{"formula": "Al5P2AsSb2", "sg": "R3m", "case": "-1% biaxial strain in the (0001) plane", "xc": "HISS+SOC", "volume [Å³ per atom]": 23.7}
{"formula": "CoPd3", "sg": "P4/mmm", "case": "-2% biaxial strain in the (001) plane", "xc": "HSE06 hybrid DFT", "density of states within about 0.2 eV of the Fermi level [states/eV per atom]": 0.327, "spin polarisation near the Fermi level [%]": -29.75, "largest spin moment on one atom [μB]": 2.490, "energy relative to the unstrained cell [meV/atom]": 5.881, "mean in-plane stress, positive in tension [GPa]": -4.236, "expt.": "unstrained CoPd3 (alloy, Fm-3m): ordered moment 2 μB (for Co, neutron diffuse scattering)"}
{"formula": "Zn4Hg2Se4TeS", "sg": "Cm", "xc": "HSE06 hybrid DFT", "electron effective mass [electron masses]": 0.10}
{"formula": "SrMgAgSn2", "sg": "I-4m2", "case": "+3% uniaxial strain along [001]", "xc": "r2SCAN meta-GGA", "lowest optical phonon at the zone centre (negative if imaginary) [cm⁻¹]": 45.75}